Task: estimate the r2SCAN result for the (010) surface plane of SnPb₄S₅ (space group Immm, #71) (film thickness 11.6 Å).
Answer: ionisation energy 4.41 eV

Task: estimate the r2SCAN result for the (100) surface of Ga4AlAs5 (space group Imm2) (6.0 Å film).
Answer: ionisation energy 5.34 eV

Q: What does PBE give for the (001) surface plane of GeSiO₄ (space group C2, #5) (film thickness 6.3 Å)?
A: The ionisation energy is 8.04 eV.

Task: estimate the PBE0@PBE result for a two-dimensional crystal of Ga₂SeS (space group Cm, #8) (number of layers: 1).
Answer: ionisation energy 6.88 eV

Q: What does RPBE give for a sheet of 2H-PbI2 (space group P-3m1) (1 layer)?
A: The ionisation energy is 6.29 eV.

Q: What does PBEsol give for a (100) film of SiO2 (about 10 Å thick)?
A: The ionisation energy is 8.60 eV.

Task: estimate the r2SCAN result for a thin film exposing the (010) face of InI (indium monoiodide) (ca. 12 Å thick, outermost indium exchanged for sodium).
Answer: ionisation energy 4.08 eV

Q: What does PBE0@PBE give for the (10-10) surface plane of MgS (magnesium monosulfide) (space group P6₃mc, #186) (film thickness 6.9 Å)?
A: The ionisation energy is 7.33 eV.

Task: estimate the PBE result for the (11-20) surface plane of Mg₃P₂ (trimagnesium diphosphide) (space group P-3m1, #164) (film thickness 10.3 Å).
Answer: ionisation energy 4.37 eV

Q: What does vdW-DF-cx give for a (110) film of BP (about 10 Å thick, with As for the outermost P)?
A: The ionisation energy is 5.29 eV.

Q: What does LDA give for a sheet of Sn2SiGeSe2S6?
A: The ionisation energy is 6.46 eV.

Q: What does r2SCAN+rVV10 give for a two-dimensional crystal of In₂SeS (space group Cm, #8) (number of layers: 1)?
A: The ionisation energy is 6.44 eV.

Task: estimate the revPBE result for the (11-20) surface plane of InBPAs (space group P3m1, #156) (film thickness 7.4 Å).
Answer: ionisation energy 4.66 eV

Task: estimate the r2SCAN result for the (110) surface of Si2CGe (space group Pmc21) (15.1 Å film).
Answer: ionisation energy 5.10 eV

In experiments on the (110) surface of GaAs (F-43m), the ionisation energy is 5.5 eV (zinc blende, single crystal, (110) face, cleaved in UHV).
Task: estimate the rSCAN result for the (110) surface plane of zinc-blende gallium monoarsenide (film thickness 16.3 Å).
Answer: ionisation energy 5.23 eV

Q: What does PBEsol give for the (11-20) surface plane of InBP₂ (space group R3m, #160) (film thickness 5.4 Å)?
A: The ionisation energy is 4.29 eV.

Task: estimate the PBE+D3 result for the (110) surface of antifluorite Rb2Se (space group Fm-3m) (23.0 Å film).
Answer: ionisation energy 3.37 eV

Task: estimate the PBE0@PBE result for the (010) surface plane of orthorhombic zinc monoantimonide (film thickness 11.5 Å).
Answer: ionisation energy 5.01 eV

Experiment gives SnSe (orthorhombic (GeS-type, Pnma)) an ionisation energy of 4.92 eV ((100) face, XPS secondary cut-off).
Q: What does HSE06@PBE give for a two-dimensional crystal of alpha-stannous selenide (2-layer slab)?
A: The ionisation energy is 4.62 eV.

Q: What does LDA give for a sheet of HfZrSe4 (space group P21/m) (1 layer)?
A: The ionisation energy is 5.69 eV.

Q: What does HSE06@PBE give for a two-dimensional crystal of GaIn₃Se₄ (space group Cm, #8) (number of layers: 1) (remark: doubtful)?
A: The ionisation energy is 6.32 eV.

Task: estimate the PBE result for the (11-20) surface of GaAlAsSb (space group P3m1) (4.2 Å film).
Answer: ionisation energy 5.36 eV

Q: What does PBE give for a two-dimensional crystal of LiSbSe₂?
A: The ionisation energy is 4.50 eV.

Q: What does LDA give for the (001) surface plane of scheelite-type ZnCaF₄ (film thickness 8.2 Å)?
A: The ionisation energy is 8.52 eV.